First-principles data

| Compound | Symmetry | Case | Theory | Result | measured |
|---|---|---|---|---|---|
| Li₂Cu₂ZrSe₄ | C2/m, monoclinic | - | r2SCAN+rVV10 | ΔHf -1.05 eV/atom | - |
| Zr₅N₄ | I4/m, tetragonal | (001) surface | RPBE | RPBE Ead(CO) -2.857 eV | - |
| GeSi₃ | P4̄m2, tetragonal | - | r2SCAN+rVV10 | cell volume per atom 20.6 A^3/atom | - |
| NiB4 | R-3m | - | r2SCAN+rVV10 | cell volume per atom 7.2 A^3/atom | - |
| Mo₃NiB₃ | Cmcm, orthorhombic | face: (1 3 0), rich: Mo | r2SCAN | surface formation energy of the most stable termination of the (130) facet at the upper limit of the molybdenum chemical potential 3.04 J m⁻²; work function of the energetically preferred (130) termination in the molybdenum-rich limit 4.85 eV | - |
| Ba₃TiO₅ | I4/mcm, tetragonal | - | r2SCAN | net magnetization 0.00 Bohr magnetons per atom | - |
| Ba₅Sb₄ | Cmce, orthorhombic | - | r2SCAN+rVV10 | net magnetization 0.00 Bohr magnetons per atom | - |
| HfBeBi | Cmcm, orthorhombic | (010) surface | r2SCAN+rVV10 | surface energy γ 0.24 J m⁻² | - |
| PtBiSb | P2₁3, cubic | - | r2SCAN | shear elastic modulus 47 GPa; Young's modulus 123 GPa | - |
| In₃AlO₆ | Ia3̄, cubic | (111) surface | r2SCAN | ionization potential 6.21 eV | - |
| MnRhAl2 | I4/mmm | - | r2SCAN | calculated energy band gap 0.00 eV | - |
| AgAlSiSe4 | I-4 | - | HSE06 | calculated smallest valence-to-conduction band separation at the same k-point 3.42 eV | - |
| Ti₅Ga₃ | I4/mcm, tetragonal | (001) surface | r2SCAN | r²SCAN adsorption energy of H -1.20 eV; r²SCAN adsorption energy of N -3.18 eV; hydrogen adsorption energy minus nitrogen adsorption energy with the r2SCAN meta-GGA functional 1.98 eV | - |
| ZnHfN₂ | P3m1, trigonal | Pᵢ defect | r2SCAN | single-atom phosphorus binding energy in the host -4.40 eV; relaxation volume of one P interstitial 20.0 Å3; change in total cell magnetisation on addition of one phosphorus atom 1 Bohr magnetons | - |
| TaCo6Al5 | Cmmm | - | r2SCAN | spin polarization of the current (negative for minority spin) 0.00 %; minimum plasma energy ħω_p over all directions 1.73 eV; maximum directional plasma frequency ωp,max 4.65 eV; ρλ product 16.6 10⁻¹⁶ Ω m²; resistivity × electron MFP, best axis 11.7 10⁻¹⁶ Ω m²; ρλ figure of merit along the least favorable axis 63.5 10⁻¹⁶ Ω m² | - |
| FeSi-type OsSi | P213 | - | r2SCANh | cell volume per atom 13.3 A^3/atom | volume 13.22 Å³/atom (diffraction) |